First-principles data

At the GW (G₀W₀@PBE) level, ordered AlP0.25As0.75 [Cm] (-2.25% biaxial strain in the (001) plane) shows a calculated smallest direct gap of 2.517 eV.
According to GW (G₀W₀@PBE), O3 Pb1 Ti1 [Amm2] has a calculated smallest direct gap of 3.968 eV.
At the HSE06@PBE level, β-BiI (+1.2% biaxial strain in the (100) plane) shows a calculated smallest direct gap of 1.009 eV. As measured, BiI (C2/m) has a band gap of 0.14 eV (ARPES on cleaved).
According to r²SCAN, Ba2 O9 Pb1 Sn3 [P4/mmm] has a calculated smallest direct gap of 1.964 eV.
At the r²SCAN level, C2 K2 Pt1 [P-3m1] shows a calculated smallest direct gap of 1.086 eV.
According to HSE03, Ge1 O2 Pb1 [P4/nmm] has a calculated smallest direct gap of 2.150 eV.
According to GW (G₀W₀@PBE), GeSiO4 [F-43m] has a calculated smallest direct gap of 7.607 eV.
According to HSE06@PBE, C1 Cs1 N1 S1 [Pnma] (+1.2% shear strain between [010] and [001]) has a calculated smallest direct gap of 5.398 eV.